We ran HSE06@PBE on ZnBa₂S₃ [Pnma, no. 62] (-1.5% biaxial strain in the (001) plane, other dimensions held) and found that its theoretical minimum direct energy gap is 2.980 eV. When unstrained ZnBa2S3 (Pnma) is measured, the band gap is 3.18 eV (powder, optical absorption spectrum).